Simulation summary

According to GGA-PBEsol, LiF (lithium fluoride) (P63/mmc) has a lowest Γ-point phonon frequency excluding acoustic modes (imaginary reported as negative) of 238.9 cm^-1, a κl,avg (300 K) of 18.85 W/(m·K), a lattice thermal conductivity κ⊥ (normal to c) at room temperature of 13.20 W/(m·K), a κph ∥ c at room temperature of 30.16 W/(m·K) and an isotopically pure lattice thermal conductivity κ_pure at room temperature, averaged over x, y and z of 18.93 W/(m·K). Experiment gives LiF (Fm-3m) a thermal conductivity of 11.7 W/(m K) (single crystal, 307 K, vacuum grown) and a thermal conductivity of 14.2 W/(m K) (295 K, experimental value quoted from Sirdeshmukh's Alkali Halides handbook). Experiment gives LiF (cubic, Fm-3m) a thermal conductivity of 11.3 W/(m K).
According to HSE06, BeHg2Zn2Se5 (I-4m2) (under uniaxial strain of -1.2% in the [100] direction) has a lowest Γ-point phonon frequency excluding acoustic modes (imaginary reported as negative) of 26.38 cm^-1.